Simulation summary

DFT (PBEsol) run on YSc4In2N7 (Cm), +3.6% uniaxial strain along [010], other dimensions held finished: mean nearest-neighbour distance = 2.258 Å, minimum first-shell distance around In = 2.232 Å, d_max from In to its first coordination shell = 2.416 Å
DFT (PBEsol) run on lead monosulfide, 2D sheet, on the lattice of PbSe finished: E_vac − E_CBM = 3.22 eV
DFT (PBE) run on Ti3Rh3Co2 (Pbam) finished: formation enthalpy = -0.58 eV per atom
PBE+D3(BJ) run on RbGeBr2I (P4/mmm) finished: G_H = 13.33 GPa, Young's modulus (Voigt–Reuss–Hill average) = 33.80 GPa, elastic modulus C11 = 54.87 GPa, elastic modulus C12 = 12.22 GPa, elastic modulus C13 = 7.48 GPa
r2SCAN meta-GGA run on W5N6 (P6_3/mcm) finished: near-Fermi-level density of states (DOS, window half-width ≈ 0.4 eV) = 0.122 states/eV per atom
DFT (PBE) run on ordered Ni2In1.5Al1.5 (P2/m), -2.4% uniaxial strain along [100] finished: d_max from Ni to its first coordination shell = 2.810 Å, average transverse strain = 0.689 %
PET-OMat-S (machine-learned potential) run on beta-chromium heminitride (P-31m) finished: formation enthalpy = -0.44 eV per atom [experiment: formation enthalpy -30 kcal/mol, or -0.434 eV/atom (298.15 K)]
TPSS run on BaPbSn2O6 (Pmm2), at 16 GPa finished: calculated band gap = 2.32 eV
DFT (PBEsol) run on CaAgAs (P63/mmc), +1% uniaxial strain along [11-20] finished: cell volume per atom = 21.7 Å3/atom [experiment: unstrained CaAgAs (P-62m): volume 21.32 Å³/atom (diffraction)]
PET-OMAD-S (machine-learned potential) run on ordered Hf0.5Ti0.5Si2 (Amm2) finished: lowest optical phonon frequency at Γ (imaginary shown as negative) = 152.3 1/cm
rSCAN run on Zr7NbN8 (C2/m) finished: cell volume per atom = 11.9 Å3/atom
HSE03 run on VNbO4 (P-4m2), on the lattice of LuNbO4 finished: net magnetic moment μ = 0.33 μB per atom
r2SCAN meta-GGA run on WMo3N4 (P63mc) finished: formation enthalpy = -0.46 eV per atom
DFT (PBE) run on HfZr2Ti3N6 (P3m1), +1% biaxial strain in the (11-20) plane finished: strain perpendicular to the (11-20) plane = -0.658 %
DFT-LDA run on Hf3VO8 (Pmm2) finished: net magnetic moment μ = 0.08 μB per atom
DFT (PBEsol) run on NaSn3 (Pm-3m), -2.4% uniaxial strain along [001] finished: crystallographic density D_x = 6.187 g/cc, mean nearest-neighbour distance = 3.284 Å, minimum first-shell distance around Na = 3.284 Å, d_max from Na to its first coordination shell = 3.338 Å, average transverse strain = 0.927 %
DFT (PBEsol) run on AgGeAs (P4_2/mmc) finished: calculated band gap = 0.00 eV
DFT (PBEsol) run on Ge3C (P-4m2), -2.4% biaxial strain in the (110) plane finished: strain perpendicular to the (110) plane = 1.856 %
HSE06@PBE run on caesium tetrabromozincate (Pnma), +1.5% uniaxial strain along [010], other dimensions held finished: calculated band gap = 5.10 eV
DFT (PBEsol) run on ordered Cd0.5Zn0.5Te (P-4m2), -1.2% biaxial strain in the (110) plane finished: cell length a = 4.432 Å, unit-cell edge length c = 6.239 Å, crystallographic density D_x = 5.869 g/cc, mean nearest-neighbour distance = 2.676 Å, minimum first-shell distance around Cd = 2.784 Å, d_max from Cd to its first coordination shell = 2.784 Å
AM05 run on PdNiSi (P-62m), +2% biaxial strain in the (11-20) plane finished: calculated band gap = 0.00 eV
DFT (PBEsol) run on SbO (Pm-3m) finished: bulk modulus = 118 GPa
PW91 run on zincblende cadmium(II) telluride (F-43m), -1% biaxial strain in the (001) plane finished: calculated lowest direct bandgap = 0.577 eV [experiment: unstrained CdTe (sphalerite, F-43m): band gap 1.5 eV (at Γ)]
r2SCAN meta-GGA run on SnPtS4, 2D sheet finished: VBM depth below vacuum = 6.38 eV
DFT-LDA run on Si2GeO6 (C222), -1% biaxial strain in the (001) plane finished: calculated lowest direct bandgap = 4.627 eV
DFT (PBEsol) run on ordered Ge0.5Si2Sn0.5C2 (Imm2), +3% biaxial strain in the (001) plane finished: ⟨σ_∥⟩ (tension positive) = 6.351 GPa
PBE+U run on manganese thiophosphate, 2D sheet (remark: not the ground state) finished: highest spin moment of any atom = 4.567 Bohr magnetons
DFT (PBE) run on YBiGa2O6 (R3) finished: formation enthalpy = -2.07 eV per atom
PBE+D3(BJ) run on Pb3Ge2Si (P3m1), at 0.5 GPa finished: near-Fermi-level density of states (DOS, window half-width ≈ 0.2 eV) = 0.147 states/eV per atom
MACE-MPA-0 (machine-learned potential) run on Cs5AuSb2 (R-3m) finished: formation enthalpy = -0.45 eV per atom
r2SCAN meta-GGA run on SrGaNO2 (P4/mmm), on the lattice of SrFeNO2 finished: calculated band gap = 0.00 eV
PBE+D3(BJ) run on beta-trisilicon tetranitride (P6_3/m), started as P63 finished: cell volume per atom = 10.5 Å3/atom [experiment: volume 10.39 Å³/atom (200 K, diffraction)]